Computed values

Calculations on CuCsGe₂ (space group P4₂/mmc) with HSE06 hybrid DFT yield a volume of 52.8 Å³ per atom.
Calculations on TaP₂ (space group P-1) with DFT (PBEsol) yield a volume of 15.6 Å³ per atom.
Calculations on VCs₂I₃F (space group Immm) (+3% uniaxial strain along [010]) with r2SCAN meta-GGA yield a volume of 37.9 Å³ per atom.
With DFT (PBEsol), we obtain for HfCo₂Si₂ (space group I4/mmm) a volume of 13.0 Å³ per atom.
Calculations on cubic double perovskite WMgBa₂O₆ with DFT (PBEsol) yield a volume of 13.1 Å³ per atom. When WMgBa2O6 (Fm-3m) is measured, the volume is 13.35 Å³/atom (diffraction).
Calculations on 4H-ZnS (space group P6₃mc) (-2% uniaxial strain along [11-20]) with PET-MAD-S 1.6 (machine-learned potential) yield a volume of 19.4 Å³ per atom. As measured, unstrained ZnS (4-layer polytype, P63mc) has a volume of 19.81 Å³/atom (diffraction).
With PET-OMat-S (machine-learned potential), we obtain for SnAgSc (space group F-43m) a volume of 23.2 Å³ per atom. Measurements on SnAgSc (P-62m) find a volume of 20.94 Å³/atom (293 K, diffraction).
Calculations on SnPt₂SiS₂ (space group P2₁) with PET-MAD-S 1.6 (machine-learned potential) yield a volume of 18.0 Å³ per atom.
Calculations on Cd₃BeS₂Se₂ (space group R3m) (+1% biaxial strain in the (10-10) plane) with DFT (PBEsol) yield a volume of 23.7 Å³ per atom.
With r2SCAN0, we obtain for CaRbSbCl₆ (space group P312) a volume of 33.9 Å³ per atom.
Calculations on HfSe₂I₂ (space group C2/m) with r2SCAN+D3(BJ) yield a volume of 32.3 Å³ per atom.
Calculations on YKTe₂ (space group R3m) with PET-OMAD-S (machine-learned potential) yield a volume of 34.5 Å³ per atom.
With DFT (PBEsol), we obtain for Ba3Mg3AsP2H3 (space group R3) a volume of 20.6 Å³ per atom.
Calculations on NiCu₃La₆ (space group Amm2) with HSE06 hybrid DFT yield a volume of 27.3 Å³ per atom.
Calculations on Al₈PtPd₃ (space group Pm-3m) with r2SCAN meta-GGA yield a volume of 17.1 Å³ per atom.
Calculations on Cd₄SrSe₂S₃ (space group Immm) with r2SCAN+rVV10+SOC yield a volume of 22.4 Å³ per atom.